{"compound": "SrYSe2F", "space_group": "#129", "method": "PBEsol", "volume [Å^3/atom]": 23}
{"compound": "Au3InAl", "space_group": "#11", "method": "r2SCAN", "volume [Å^3/atom]": 19}
{"compound": "Sr2AgAuBi2", "space_group": "#115", "method": "TM", "volume [Å^3/atom]": 30}
{"compound": "Cd3HgSSe3", "space_group": "#38", "method": "SCAN+rVV10", "volume [Å^3/atom]": 28}
{"compound": "ordered V2Al0.5Ga0.5", "space_group": "#65", "method": "PET-MAD-S 1.6 (machine-learned potential)", "volume [Å^3/atom]": 14}
{"compound": "zinc metastannate (ZnSnO3)", "space_group": "#160", "method": "rev-vdW-DF2", "volume [Å^3/atom]": 13}
{"compound": "Au6In5Bi", "space_group": "#155", "method": "r2SCAN+SOC", "volume [Å^3/atom]": 23}
{"compound": "Ti2WP2", "space_group": "#127", "method": "PBEsol", "volume [Å^3/atom]": 14}
{"compound": "YLuCu2C2", "space_group": "#69", "method": "PBEsol", "volume [Å^3/atom]": 15}
{"compound": "Hf3Zr3Ir4Cu2", "space_group": "#12", "method": "SevenNet-0 (machine-learned potential)", "remark": "doubtful: it relaxed to a cell whose proportions differ from the given one's by over 8%", "volume [Å^3/atom]": 18}
{"compound": "CaZn2O3", "space_group": "#71", "method": "rigid-ion Morse (force field)", "volume [Å^3/atom]": 11}
{"compound": "SrZnO2", "space_group": "P3121", "method": "rigid-ion Morse (force field)", "volume [Å^3/atom]": 15, "experiment": "SrZnO2 (Pnma): volume 13.90 Å³/atom (diffraction)"}
{"compound": "Ta3SiGe4", "space_group": "#215", "method": "vdW-DF", "volume [Å^3/atom]": 26}
{"compound": "Pt4AgCu5", "space_group": "P4/mmm", "method": "PET-MAD-S 1.6 (machine-learned potential)", "volume [Å^3/atom]": 14}
{"compound": "Ni2GeS4", "space_group": "#227", "method": "LDA", "volume [Å^3/atom]": 16}
{"compound": "AgSi2Bi3", "space_group": "#9", "method": "PET-OMAD-S (machine-learned potential)", "volume [Å^3/atom]": 31}
{"compound": "LaYSi2", "space_group": "#38", "method": "MACE-MPA-0 (machine-learned potential)", "volume [Å^3/atom]": 24}
{"compound": "Ag2CdSiSeTe3", "space_group": "Cm", "method": "HSE06", "volume [Å^3/atom]": 30}
{"compound": "ScSn2Ge", "space_group": "#63", "method": "PBEsol", "volume [Å^3/atom]": 22}
{"compound": "scandium digermanide (ScGe2)", "space_group": "#70", "method": "HSE06", "volume [Å^3/atom]": 20}
{"compound": "TaCrMo4C4", "space_group": "#10", "method": "r2SCAN", "volume [Å^3/atom]": 12}
{"compound": "InAl3As3Sb", "space_group": "#160", "method": "r2SCAN", "volume [Å^3/atom]": 26}
{"compound": "Sc3AuAl2", "space_group": "#123", "method": "PET-OMat-S (machine-learned potential)", "volume [Å^3/atom]": 20}
{"compound": "SrMgGe3", "space_group": "#63", "method": "PET-MAD-S 1.6 (machine-learned potential)", "volume [Å^3/atom]": 23}
{"compound": "Sc2Co3CuAu3", "space_group": "#8", "method": "MACE-MPA-0 (machine-learned potential)", "volume [Å^3/atom]": 15}
{"compound": "Cs2K2CdAs2", "space_group": "#166", "method": "mBEEF", "volume [Å^3/atom]": 45}
{"compound": "ordered Cs0.2Rb0.8Br", "space_group": "#139", "method": "r2SCAN+D3(BJ)", "volume [Å^3/atom]": 42}
{"compound": "La5PbSiO12", "space_group": "#5", "method": "PBEsol", "volume [Å^3/atom]": 15}
{"compound": "HfV3Co4Si4", "space_group": "Pm", "method": "r2SCAN", "volume [Å^3/atom]": 12}
{"compound": "TiIr4Al5", "space_group": "#123", "method": "r2SCAN", "volume [Å^3/atom]": 14}
{"compound": "B2CS", "space_group": "#122", "method": "PBEsol+D3(BJ)", "volume [Å^3/atom]": 9}
{"compound": "BaPb3O4", "space_group": "Pm", "method": "rev-vdW-DF2", "volume [Å^3/atom]": 20}